First-principles data

crystal, space group, system, theory, result, measured
cubic CSi7, "P-43m, cubic", -, DFT (PBEsol), heat of formation 0.17 eV atom⁻¹, -
monoclinic Mo2SSe7W2, "Pm, monoclinic", "As_Se defect (site 5 of 7), 1 in every 14 substituted", r²SCAN+D3(BJ), energy of substitution 1.56 eV, -
monoclinic Ga4In2PSb5, "Pm, monoclinic", -, DFT (PBEsol), DOS near E_F (about ±0.4 eV) 0.081 states/eV per atom, -
rhombohedral Bi2Te3, "R-3m, rhombohedral", "isolated sheet, 2-layer", HSE06@PBE, computed bandgap 0.83 eV, "Bi2Te3 (rhombohedral tetradymite, R-3m): band gap = 0.14 eV (film, 10 layers, 300 K, ARPES)"